magnesium orthogermanate [#36], gap: HSE06, wavelength: 420, thickness: 500 by r2SCAN with independent particles and HSE06's gap, where absorption reaches 1 per μm (remark: by direct transitions alone, 0.19 eV above the indirect gap) → E(α = 1 μm⁻¹) 5.80 eV
wolframite-type scandium tantalate [#13] by r2SCAN with independent particles and HSE06's gap, where absorption reaches 1 per μm → E(α = 1 μm⁻¹) 5.90 eV
bismuth tungstate [#41] by r2SCAN with independent particles and HSE06's gap, where absorption reaches 1 per μm (remark: 0.44 eV above the gap) → E(α = 1 μm⁻¹) 3.99 eV
α-samarium metaborate, gap: HSE06, wavelength: 589, thickness: 500 by r2SCAN with independent particles and HSE06's gap, where absorption reaches 1 per μm (remark: by direct transitions alone, 0.21 eV above the indirect gap) → E(α = 1 μm⁻¹) 7.62 eV
SrZn7O8 (strontium zinc oxide) [#156], gap: HSE06, wavelength: 532, thickness: 500 by r2SCAN with independent particles and HSE06's gap, where absorption reaches 1 per μm → E(α = 1 μm⁻¹) 2.69 eV
Mn2CrO4 (manganese chromium oxide) [#15] by an independent-particle absorption spectrum (r2SCAN, shifted to HSE06's gap) (remark: by direct transitions alone, 0.08 eV above the indirect gap) → E(α = 1 μm⁻¹) 2.73 eV
mercury(II) tellurite [#2], gap: HSE06, wavelength: 589, thickness: 500 by r2SCAN with independent particles and HSE06's gap, where absorption reaches 1 per μm (remark: by direct transitions alone, 0.29 eV above the indirect gap) → E(α = 1 μm⁻¹) 3.90 eV
barium zinc oxysulfide [#63], gap: HSE06, wavelength: 589, thickness: 500 by r2SCAN with independent particles and HSE06's gap, where absorption reaches 1 per μm (remark: by direct transitions alone, 0.63 eV above the indirect gap) → E(α = 1 μm⁻¹) 4.04 eV
Cu3TaTeS3 [#160] by r2SCAN+rVV10 with independent particles and HSE06's gap, where absorption reaches 1 per μm (remark: by direct transitions alone, 0.62 eV above the indirect gap) → E(α = 1 μm⁻¹) 3.01 eV
CaTi2SnO6 (calcium titanium tin oxide) [#31], gap: G0W0, wavelength: 633, thickness: 500 by r2SCAN with independent particles and G0W0's gap, where absorption reaches 1 per μm (remark: 0.54 eV above the gap) → E(α = 1 μm⁻¹) 3.21 eV
ZnIn2SnP4 (zinc indium tin phosphide) [#121] by r2SCAN+rVV10 with independent particles and HSE06's gap, where absorption reaches 1 per μm → E(α = 1 μm⁻¹) 1.57 eV
scheelite-type hafnium germanate, gap: HSE06, wavelength: 589, thickness: 500 by r2SCAN+rVV10 with independent particles and HSE06's gap, where absorption reaches 1 per μm (remark: by direct transitions alone, 0.24 eV above the indirect gap) → E(α = 1 μm⁻¹) 6.49 eV
zinc telluride by an independent-particle absorption spectrum (r2SCAN, shifted to HSE06's gap) → E(α = 1 μm⁻¹) 2.33 eV, Δn(ω→0) in the IPA 0.000, difference in optical absorption threshold between polarizations 0.00 eV, index of refraction n(λ → ∞) at the independent-particle level 2.72, IPA optical dielectric constant 7.40, maximum theoretical power conversion efficiency (PCE) of a solar absorber layer 100 nm thick 8.6 %; vs measured: refractive index = 2.79 (at 1064 nm), electronic permittivity = 7.28
CsFeO2 (cesium iron oxide) [#227] by r2SCAN+U with independent particles and r2SCAN+U's gap, where absorption reaches 1 per μm (remark: by direct transitions alone, 0.05 eV above the indirect gap) → E(α = 1 μm⁻¹) 3.97 eV
Ba2MgGe2O7 [P-421m], gap: HSE06, wavelength: 589, thickness: 500 by r2SCAN with independent particles and HSE06's gap, where absorption reaches 1 per μm (remark: by direct transitions alone, 0.19 eV above the indirect gap) → E(α = 1 μm⁻¹) 5.72 eV
Li4Mn3V3W2O16 [#8], gap: own, wavelength: 589, thickness: 500 by r2SCAN+U with independent particles and r2SCAN+U's gap, where absorption reaches 1 per μm → E(α = 1 μm⁻¹) 1.09 eV
Cu2SiTe3 [#9] by r2SCAN+rVV10 with independent particles and HSE06's gap, where absorption reaches 1 per μm (remark: by direct transitions alone, 0.18 eV above the indirect gap) → E(α = 1 μm⁻¹) 1.06 eV
epsilon-silver vanadium oxide, gap: HSE06, wavelength: 589, thickness: 500 by r2SCAN+D4 with independent particles and HSE06's gap, where absorption reaches 1 per μm (remark: by direct transitions alone, 0.21 eV above the indirect gap) → E(α = 1 μm⁻¹) 2.05 eV
SrGe(BO3)2 [R-3] by r2SCAN with independent particles and HSE06's gap, where absorption reaches 1 per μm (remark: by direct transitions alone, 0.36 eV above the indirect gap) → E(α = 1 μm⁻¹) 6.88 eV
garnet-type Na3Ga3Te2O12 by an independent-particle absorption spectrum (r2SCAN, shifted to HSE06's gap) (remark: 0.57 eV above the gap) → E(α = 1 μm⁻¹) 4.57 eV
KSbS2 [#15] by r2SCAN with independent particles and HSE06's gap, where absorption reaches 1 per μm (remark: by direct transitions alone, 0.21 eV above the indirect gap) → E(α = 1 μm⁻¹) 2.29 eV
Zn3BeS4 (zinc beryllium sulfide) [#160] by r2SCAN with independent particles and HSE06's gap, where absorption reaches 1 per μm → E(α = 1 μm⁻¹) 3.79 eV
titanium oxysulfate [#62], gap: HSE06, wavelength: 589, thickness: 500 by r2SCAN with independent particles and HSE06's gap, where absorption reaches 1 per μm → E(α = 1 μm⁻¹) 3.79 eV
La3In2Ga3O12 (lanthanum indium gallium oxide) [#230] by an independent-particle absorption spectrum (r2SCAN, shifted to HSE06's gap) → E(α = 1 μm⁻¹) 4.68 eV, Δn(ω→0) in the IPA 0.000, difference in optical absorption threshold between polarizations 0.00 eV, index of refraction n(λ → ∞) at the independent-particle level 1.92, IPA optical dielectric constant 3.70, absorption coefficient at 589 nm 0.00 per μm
ordered Ga1.5Al0.5O3 [#2] by r2SCAN with independent particles and HSE06's gap, where absorption reaches 1 per μm (remark: by direct transitions alone, 0.10 eV above the indirect gap) → E(α = 1 μm⁻¹) 4.73 eV
La2Fe2S5 [Cmc21], gap: own, wavelength: 589, thickness: 500 by r2SCAN with independent particles and r2SCAN's gap, where absorption reaches 1 per μm → E(α = 1 μm⁻¹) 0.53 eV
Al8GeO14 [#26] by r2SCAN with independent particles and HSE06's gap, where absorption reaches 1 per μm (remark: 1.36 eV above the gap) → E(α = 1 μm⁻¹) 5.23 eV
copper metavanadate [#2], gap: HSE06, wavelength: 589, thickness: 500 by r2SCAN+U with independent particles and HSE06's gap, where absorption reaches 1 per μm (remark: by direct transitions alone, 0.41 eV above the indirect gap) → E(α = 1 μm⁻¹) 3.74 eV
AgZn2InTe4 (silver zinc indium telluride) [#82] by r2SCAN with independent particles and HSE06's gap, where absorption reaches 1 per μm → E(α = 1 μm⁻¹) 1.50 eV
rhombohedral antimony(III) telluride [#166] by an independent-particle absorption spectrum (r2SCAN+rVV10, shifted to G0W0's gap) → E(α = 1 μm⁻¹) 0.61 eV, Δn(ω→0) in the IPA 0.573, difference in optical absorption threshold between polarizations 0.05 eV, index of refraction n(λ → ∞) at the independent-particle level 6.17, IPA optical dielectric constant 38.03, maximum theoretical power conversion efficiency (PCE) of a solar absorber layer 100 nm thick 10.5 %; vs measured: refractive index = 9 (trigonal), electronic permittivity = 51 (in the basal plane)
β-iron(II) molybdate [#12] by r2SCAN+U with independent particles and r2SCAN+U's gap, where absorption reaches 1 per μm → E(α = 1 μm⁻¹) 2.09 eV
cadmium metagermanate ilmenite by r2SCAN with independent particles and HSE06's gap, where absorption reaches 1 per μm (remark: by direct transitions alone, 0.30 eV above the indirect gap) → E(α = 1 μm⁻¹) 3.68 eV